DFT results

Task: estimate the DFT-HSE06 result for the (10-10) trigonal ZrSc2N3 surface (space group No. 164) (film thickness 11.0 Å).
Answer: electronic density of states near the Fermi level (within about 0.2 eV) 0.128 states/eV per atom

Task: estimate the DFT-PBEsol result for Y2Au3Al4Sn (space group C222) (remark: doubtful: it relaxed to a cell whose proportions differ from the given one's by over 8%).
Answer: electronic density of states near the Fermi level (within about 0.4 eV) 0.316 states/eV per atom

Q: What does DFT (LDA) give for monoclinic HfS2Cl2 (space group No. 12)?
A: The directionally averaged hole effective mass (harmonic mean) is 2.569 m_e.

As measured, RuGe (P213) has a band gap of 0.15 eV (B20 cubic, ceramic, electrical resistivity).
Task: estimate the DFT-HSE06 result for B20 RuGe.
Answer: calculated maximum bandgap in the neighbourhood of the Fermi energy 0.632 eV and calculated gap between the highest occupied and lowest unoccupied levels 0.632 eV

Q: What does DFT (LDA) give for the (110) tetragonal Cu4Pd5V surface (space group No. 123) (film thickness 8.5 Å) (remark: doubtful: it includes the strain energy of another functional's geometry)?
A: The surface energy σ is 2.1 J m⁻².

Task: estimate the DFT-PBEsol result for the (11-20) surface of VMoC (space group P3m1) (7.4 Å film).
Answer: electronic density of states near the Fermi level (within about 0.2 eV) 0.926 states/eV per atom

Q: What does DFT-r2SCAN give for the (100) orthorhombic NiZr3 surface (space group No. 63) (film thickness 8.0 Å)?
A: The electronic density of states near the Fermi level (within about 0.2 eV) is 1.067 states/eV per atom.

Task: estimate the PBEsol+SOC result for the (100) tetragonal RuCoYGe2 surface (space group No. 119) (film thickness 4.0 Å).
Answer: calculated E_g 0.0 eV

Task: estimate the HISS result for monoclinic MnGdSb2O8 (space group No. 3).
Answer: maximum local spin moment 6.903 μB

Task: estimate the WC result for Cs3AgAuI (space group C2/c) (remark: doubtful: it includes the strain energy of another functional's geometry).
Answer: ΔH_f -0.5 eV/atom

Task: estimate the PBE0-1/3 result for a Zr dopant on a Lu site in orthorhombic CuLuSrSe3 (space group No. 63) (site fraction 1/6).
Answer: calculated gap between the highest occupied and lowest unoccupied levels 2.058 eV, total magnetization of the cell 1 μB and maximum local spin moment 0.631 μB

Q: What does HSEsol give for the (110) orthorhombic PtMo surface (space group No. 51) (film thickness 5.8 Å)?
A: The calculated E_g is 0.0 eV.

Q: What does HISS+SOC give for tetragonal Al2Sc2La (space group No. 127)?
A: The electronic density of states near the Fermi level (within about 0.2 eV) is 0.570 states/eV per atom.

Task: estimate the SCAN result for monoclinic NbTa2Te4 (space group No. 6).
Answer: electronic density of states near the Fermi level (within about 0.4 eV) 0.392 states/eV per atom

Q: What does DFT-HSE06 give for a neutral vacant Pt site (site 2 of 6) in triclinic Ag2Pt3 (space group No. 1) (30-atom cell, Pt-rich growth conditions) (remark: doubtful: it includes the strain energy of another functional's geometry)?
A: The defect formation energy is 1.3 eV.

Q: What does optB88-vdW give for Au substituting for Al (site 4 of 4) in kyanite (Al2SiO5) (space group P-1) (1 in 8) (remark: doubtful: the moment doesn't fit the electron count, so bands are partly filled on this k-mesh)?
A: The total magnetization of the cell is 1.5 μB and the maximum local spin moment is 0.676 μB.

Q: What does r²SCAN+rVV10 give for Ge2Sn2Se3Te (space group Amm2)?
A: The directionally averaged hole effective mass (harmonic mean) is 0.143 m_e.

Task: estimate the DFT-r2SCAN result for BaPbRhGe2 (space group Fmm2).
Answer: unit-cell parameter a 6.657 Å, unit-cell parameter b 6.662 Å, c lattice constant 10.73 Å, ρ 8.273 g/cm3, mean nearest-neighbor separation 2.746 Å and average distance d_avg from Pb to the 5 nearest atoms 2.905 Å

Task: estimate the DFT-HSE06 result for the (110) cubic TlSr surface (space group No. 221) (film thickness 17.0 Å).
Answer: electronic density of states near the Fermi level (within about 0.2 eV) 0.585 states/eV per atom

Task: estimate the DFT-HSE06 result for orthorhombic MgCN2 (space group No. 62).
Answer: mean atomic volume 11 Å^3/atom

Q: What does DFT-r2SCAN give for orthorhombic Pt2MoSi2Ge (space group No. 26)?
A: The ΔH_f is -0.6 eV/atom.

Task: estimate the DFT-HSE06 result for monoclinic Ni2PtRh2Co3 (space group No. 8) (remark: doubtful: it includes the strain energy of another functional's geometry).
Answer: ΔH_f -0.2 eV/atom

Q: What does DFT-HSE06 give for a neutral vacant Al site (site 2 of 2) in rhombohedral AlRuBa2O6 (space group No. 166) (40-atom supercell, referenced to the pure elements) (remark: not the ground state; doubtful: it includes the strain energy of another functional's geometry)?
A: The defect formation energy is 10.7 eV.

Q: What does DFT (LDA) give for the (100) monoclinic AlCa2F8 surface (space group No. 12) (film thickness 8.8 Å)?
A: The electronic density of states near the Fermi level (within about 0.2 eV) is 0.839 states/eV per atom.

Q: What does DFT (LDA) give for a sheet of monoclinic SnWS2Se2 (space group No. 8) (layer count 3) (remark: doubtful)?
A: The work function Φ is 5.9 eV.

Q: What does DFT-r2SCAN give for a neutral La interstitial in La2Ru3RhGe4 (space group P-4m2) (30-atom cell)?
A: The max. displacement of host atoms is 0.652 Å.

Task: estimate the v2-sregTM result for MnPd14Ga (space group P4/mmm).
Answer: electronic density of states near the Fermi level (within about 0.4 eV) 1.167 states/eV per atom, degree of spin polarisation around E_F -1.81 % and maximum local spin moment 3.966 μB

Task: estimate the SevenNet-l3i5+D3(BJ) (machine-learned potential) result for cubic Sn2Ca6O (space group No. 225) (remark: without LO-TO splitting).
Answer: top zone-centre optical mode 274 cm-1

Q: What does DFT-PBEsol give for the (11-20) trigonal Mo4W3Nb2 surface (space group No. 164) (film thickness 4.5 Å)?
A: The electronic density of states near the Fermi level (within about 0.2 eV) is 0.987 states/eV per atom.

Q: What does r²SCAN+D3(BJ) give for the (100) tetragonal Zn3Mg2S5 surface (space group No. 119) (film thickness 3.9 Å)?
A: The EA is 3.1 eV.

Task: estimate the r²SCAN+rVV10 result for orthorhombic CoHfSi2 (space group No. 63).
Answer: mean atomic volume 14 Å^3/atom

Task: estimate the N12 result for the (110) tetragonal Ag4Au5Pt surface (space group No. 123) (film thickness 8.1 Å).
Answer: work function Φ 4.4 eV